compound; symmetry; functional; cell volume per atom [Å³/atom]; lab value
potassium borofluoride; I-4, no. 82; PBE; 15.5; KBF4 (Pnma): volume = 13.97 Å³/atom (diffraction)
Na3LuSb2; Ibam; r2SCAN; 32.5; -
Np2SnGe2; P4/mbm, no. 127; r2SCAN; 23.7; -
elpasolite Cs2NaMoCl6; -; PBE; 29.7; -